| Crystal | Symmetry | System | measured | Method | Remark | Result |
|---|---|---|---|---|---|---|
| tetragonal Pb2LiCuS2F2 | #115 | - | - | SevenNet-0 (machine-learned potential) | - | cell volume per atom 17.3 Å^3/atom |
| PuAl3 | Pm-3m | +4.5% biaxial strain in the (001) plane, other dimensions held | - | mBEEF | - | density of states within about 0.4 eV of the Fermi energy 1.085 states/eV per atom; maximum atom-resolved spin moment 5.470 Bohr magnetons; strain energy E_s 43.70 meV atom⁻¹; mean in-plane normal stress in the tension-positive convention 7.568 GPa |
| tetragonal Ti5Co4Al | #123 | - | - | rMS-RPBEl | - | density of states within about 0.2 eV of the Fermi energy 0.730 states/eV per atom; degree of spin polarisation around E_F 34.63 %; maximum atom-resolved spin moment 1.097 Bohr magnetons |
| hexagonal AlN (aluminum nitride) | #194 | - | AlN (P63mc): volume 10.43 Å³/atom (diffraction) | optB88-vdW | - | cell volume per atom 15.0 Å^3/atom |
| triclinic C14H12N2O4 | #2 | P = 6 GPa | - | HSE06+D3(BJ) | doubtful | electron band mass 3.24 mₑ |
| tetragonal Mg2SnSiAs4 | #121 | - | - | PET-MAD-S 1.6 (machine-learned potential) | - | cell volume per atom 25.5 Å^3/atom |
| orthorhombic TiTa2NiAl8 | #69 | Fmmm-type order, 100% pairs of dissimilar atoms | - | DFT (PBEsol) | - | density of states within about 0.4 eV of the Fermi energy 0.429 states/eV per atom; energy difference ΔE with respect to the Pmm2 ordered configuration 12.72 meV atom⁻¹ |
| trigonal V5Mo | #164 | - | - | r2SCAN meta-GGA | - | cell volume per atom 13.6 Å^3/atom |
| cubic TlCaF3 | #221 | - | - | HSE06+BSE | - | exciton binding energy (lowest direct state) 0.902 eV; first bright exciton energy E_X 4.913 eV; strong-absorption edge at α = 10 × 10⁴ cm⁻¹ 4.691 eV; reflectivity at 589 nm 8.796 %; index of refraction n for 589 nm light 1.843 |
| UReB3 | P63/mmc | +2.4% uniaxial strain along [11-20] | unstrained UReB3 (P63/mmc): a = 5.083, c = 5.095 Å (diffraction) | r2SCAN meta-GGA | - | unit cell dimension a 5.076 Å; c-axis lattice parameter 5.074 Å; mass density 13.21 g/cm3; average nearest-neighbor distance 2.014 Å; distance from boron to the closest atom in its first coordination shell 1.730 Å; longest B–X distance (X = first-shell neighbor) 1.745 Å |
| tetragonal La2Rh4CuBi3 | #115 | - | - | r2SCAN meta-GGA | - | mass density 10.43 g/cm3; average nearest-neighbor distance 2.786 Å; unit cell dimension a 4.440 Å; c-axis lattice parameter 11.15 Å; average of the 4 shortest interatomic distances from the Cu site 2.639 Å |
| monoclinic S (sulphur) | #14 | -3.6% (100) biaxial strain, out-of-plane dimension fixed | unstrained S (Fddd): band gap 2.6 eV (300 K) | HSE06+D3(BJ) | - | calculated E_gap 3.18 eV |
| W3GaC2 | P63/mmc | on the lattice of Ta3GaC2 | - | DFT (PBEsol) | - | calculated E_gap 0.00 eV |
| Ta2Nb3Pd | Cmmm | - | - | r2SCAN meta-GGA | - | Debye temperature derived from elastic moduli 286.5 K |
| tetragonal Sc5FePd4 | #123 | - | - | r2SCAN meta-GGA | - | cell volume per atom 17.2 Å^3/atom |
| orthorhombic Fe5PdNi6 | #65 | under uniaxial strain of -3% in the [100] direction | - | DFT (PBEsol) | - | density of states within about 0.4 eV of the Fermi energy 0.895 states/eV per atom; degree of spin polarisation around E_F -41.09 %; maximum atom-resolved spin moment 2.708 Bohr magnetons; strain energy E_s 4.496 meV atom⁻¹; uniaxial stress (tension positive) -3.754 GPa |
| monoclinic InGaAl8As4P6 | #6 | +1.5% biaxial strain parallel to (001) | - | r2SCAN meta-GGA | - | cell volume per atom 22.4 Å^3/atom |
| Cd2HgS2Te | Cm | - | - | PET-MAD-S 1.6 (machine-learned potential) | - | compression modulus 49 GPa |
| Os4Pd5 | I4/mmm | - | - | AM05 | doubtful: it includes the strain energy of another functional's geometry | E_form 0.20 eV per atom |
| cubic TaCo2 | #227 | lattice parameters set to PuCo2 values | - | optPBE-vdW | - | calculated E_gap 0.00 eV |
| C8H10S4 | P21 | - | - | r²SCAN-L | doubtful: it includes the strain energy of another functional's geometry | E_form -0.09 eV per atom |
| rhombohedral Pb3CdSe2Te2 | #166 | -0.75% biaxial strain parallel to (11-20) | - | PET-MAD-S 1.6 (machine-learned potential) | - | strain energy E_s 0.575 meV atom⁻¹; mean in-plane normal stress in the tension-positive convention -0.418 GPa |
| tetragonal BeNi2Si | #123 | - | - | GW (G0W0 from PBEsol) | - | calculated E_gap 0.00 eV |
| cubic PuPt3 | #221 | - | formation enthalpy -219 kJ/mol (298 K, Knudsen effusion mass spectrometry) | SevenNet-l3i5 (machine-learned potential) | - | E_form -0.52 eV per atom |